{"formula": "Ag", "sg": "Fm-3m", "expt.": "C44 45.3 GPa (single crystal, 298 K), Poisson's ratio 0.367 (293 K, isotropic aggregate), longitudinal speed of sound 3.65 km/s (polycrystal, 295 K), transverse speed of sound 1610 m/s (298 K), Debye temperature 216 K (from elastic constants, from measured elastic constants)", "xc": "r²SCAN", "C44 [GPa]": 45.93, "ν_VRH": 0.369, "longitudinal wave speed cL in a polycrystal [km/s]": 3.741, "polycrystalline shear wave velocity [km/s]": 1.705, "Debye temperature (elastic) [K]": 221.2}
{"formula": "RuCoPtSi6", "sg": "P3m1, trigonal", "xc": "PET-OMat-S (machine-learned potential)", "C44 [GPa]": 49.59, "ν_VRH": 0.384, "longitudinal wave speed cL in a polycrystal [km/s]": 5.651, "polycrystalline shear wave velocity [km/s]": 2.452, "Debye temperature (elastic) [K]": 336.1}
{"formula": "SrMg2Bi2", "sg": "P-3m1, trigonal", "case": "on the lattice of CaMg2Bi2", "xc": "SevenNet-l3i5 (machine-learned potential)", "C44 [GPa]": 18.05, "ν_VRH": 0.352, "longitudinal wave speed cL in a polycrystal [km/s]": 3.324, "polycrystalline shear wave velocity [km/s]": 1.588, "Debye temperature (elastic) [K]": 169.6}
{"formula": "SnSi5", "sg": "I-4m2, tetragonal", "case": "on the lattice of GeSi5", "xc": "PET-OMat-S (machine-learned potential)", "C44 [GPa]": 56.14}
{"formula": "body-centered cubic V", "expt.": "C44 43 GPa (bcc, single crystal, 300 K, adiabatic), Poisson's ratio 0.365 (isotropic mean value), longitudinal speed of sound 6 km/s (polycrystal, 293 K), transverse speed of sound 2.78 km/s (polycrystal, 295 K, ultrasonic interferometry), Debye temperature 399 K (compiled low-temperature limit)", "xc": "PBEsol", "C44 [GPa]": 19.79, "ν_VRH": 0.418, "longitudinal wave speed cL in a polycrystal [km/s]": 6.114, "polycrystalline shear wave velocity [km/s]": 2.292, "Debye temperature (elastic) [K]": 329.5}
{"formula": "Hf2NbCr2N5", "sg": "R3m, rhombohedral", "xc": "MACE-MPA-0 (machine-learned potential)", "C44 [GPa]": 136.6, "ν_VRH": 0.303, "longitudinal wave speed cL in a polycrystal [km/s]": 6.240, "polycrystalline shear wave velocity [km/s]": 3.317, "Debye temperature (elastic) [K]": 505.9}
{"formula": "Nb2RuCo3", "sg": "P6_3/mmc, hexagonal", "xc": "PET-OMat-S (machine-learned potential)", "C44 [GPa]": 69.70, "ν_VRH": 0.325, "longitudinal wave speed cL in a polycrystal [km/s]": 5.901, "polycrystalline shear wave velocity [km/s]": 3.003, "Debye temperature (elastic) [K]": 422.0}
{"formula": "Ba2ZnB6O12", "sg": "R-3, rhombohedral", "xc": "SevenNet-0 (machine-learned potential)", "C44 [GPa]": 10.61, "ν_VRH": 0.315, "longitudinal wave speed cL in a polycrystal [km/s]": 4.782, "polycrystalline shear wave velocity [km/s]": 2.485, "Debye temperature (elastic) [K]": 361.1}
{"formula": "Au2In", "sg": "I4/mmm, tetragonal", "xc": "MACE-MPA-0 (machine-learned potential)", "C44 [GPa]": 16.26, "ν_VRH": 0.417, "longitudinal wave speed cL in a polycrystal [km/s]": 2.832, "polycrystalline shear wave velocity [km/s]": 1.066, "Debye temperature (elastic) [K]": 132.7}
{"formula": "LiCa2Tl", "sg": "Fm-3m, cubic", "xc": "PBEsol", "C44 [GPa]": 30.80, "ν_VRH": 0.209, "longitudinal wave speed cL in a polycrystal [km/s]": 3.638, "polycrystalline shear wave velocity [km/s]": 2.206, "Debye temperature (elastic) [K]": 240.3}
{"formula": "FeO", "sg": "Fm-3m, cubic", "expt.": "C44 46 GPa (wüstite, single crystal), ordered moment 4.03 μB (for Fe, for the composition Fe₀.₉₉O, at 8 K, by neutron diffraction, on a powder)", "xc": "PBE", "C44 [GPa]": 35.37, "largest local magnetic moment (spin contribution) [μ_B]": 3.618}
{"formula": "Al7As2Sb5", "sg": "R3m, rhombohedral", "xc": "PET-MAD-S 1.6 (machine-learned potential)", "C44 [GPa]": 27.96, "ν_VRH": 0.266, "empirical-model Hv [GPa]": 4.580, "longitudinal wave speed cL in a polycrystal [km/s]": 4.832, "polycrystalline shear wave velocity [km/s]": 2.729, "Debye temperature (elastic) [K]": 299.1}
{"formula": "rhombohedral graphite (C)", "sg": "R-3m", "case": "started as R-3m (form 2)", "expt.": "C (diamond, Fd-3m): Poisson's ratio 0.07 (298 K)", "xc": "GFN1-xTB (tight binding)", "C44 [GPa]": 1.07, "total energy with respect to the R-3m structure (form 1) [meV per atom]": -1.05, "ν_VRH": 0.246}
{"formula": "Ba", "sg": "Im-3m", "expt.": "C44 9.5 GPa (300 K, inelastic neutron scattering), Poisson's ratio 0.276 (bcc (A2)), longitudinal speed of sound 2080 m/s (295 K), transverse speed of sound 1160 m/s (295 K), Debye temperature 110 K (compiled low-temperature limit)", "xc": "PBE", "C44 [GPa]": 10.13, "ν_VRH": 0.240, "longitudinal wave speed cL in a polycrystal [km/s]": 2.095, "polycrystalline shear wave velocity [km/s]": 1.225, "Debye temperature (elastic) [K]": 101.2}
{"formula": "NaCl-type YBi", "xc": "AM05", "C44 [GPa]": 20.99, "ν_VRH": 0.265, "longitudinal wave speed cL in a polycrystal [km/s]": 3.624, "polycrystalline shear wave velocity [km/s]": 2.048, "Debye temperature (elastic) [K]": 217.1}
{"formula": "YScInN3", "sg": "P3m1", "xc": "PET-OMat-S (machine-learned potential)", "C44 [GPa]": 75.20, "ν_VRH": 0.262, "longitudinal wave speed cL in a polycrystal [km/s]": 6.797, "polycrystalline shear wave velocity [km/s]": 3.858, "Debye temperature (elastic) [K]": 542.0}
{"formula": "NbAs", "sg": "I4_1md, tetragonal", "expt.": "Debye temperature 450 K (Weyl semimetal phase, single crystal, calorimetric, thermal relaxation calorimetry)", "xc": "PBE", "remark": "doubtful", "C44 [GPa]": 57.59, "ν_VRH": 0.307, "longitudinal wave speed cL in a polycrystal [km/s]": 5.708, "polycrystalline shear wave velocity [km/s]": 3.010, "Debye temperature (elastic) [K]": 384.3}
{"formula": "Ge2Sn9C", "sg": "P3m1, trigonal", "xc": "PET-MAD-S 1.6 (machine-learned potential)", "C44 [GPa]": 17.60}
{"formula": "wurtzite ZnTe", "sg": "P6_3mc, hexagonal", "xc": "PET-MAD-S 1.6 (machine-learned potential)", "C44 [GPa]": 20.00}
{"formula": "MgLa6Ga", "sg": "P4/mmm", "xc": "PET-OMAD-S (machine-learned potential)", "C44 [GPa]": 13.95}
{"formula": "InAuSb2", "sg": "P-4m2, tetragonal", "xc": "PET-MAD-S 1.6 (machine-learned potential)", "remark": "doubtful: it relaxed to a cell whose proportions differ from the given one's by over 8%", "C44 [GPa]": 2.86, "ν_VRH": 0.461, "longitudinal wave speed cL in a polycrystal [km/s]": 2.477, "polycrystalline shear wave velocity [km/s]": 0.665, "Debye temperature (elastic) [K]": 71.28}
{"formula": "ordered InTe0.25Se0.5S0.25", "sg": "R3m, rhombohedral", "xc": "LDA", "C44 [GPa]": 12.61, "ν_VRH": 0.292}
{"formula": "Co3Pt2Pd2", "sg": "I4/mmm, tetragonal", "xc": "EAM (force field)", "remark": "doubtful: it relaxed to a cell whose proportions differ from the given one's by over 8%", "C44 [GPa]": 97.46, "ν_VRH": 0.385, "longitudinal wave speed cL in a polycrystal [km/s]": 4.655, "polycrystalline shear wave velocity [km/s]": 2.011, "Debye temperature (elastic) [K]": 287.8}
{"formula": "ordered PbS0.2Te0.8", "sg": "I4/mmm, tetragonal", "xc": "PET-OMAD-S (machine-learned potential)", "C44 [GPa]": 7.76}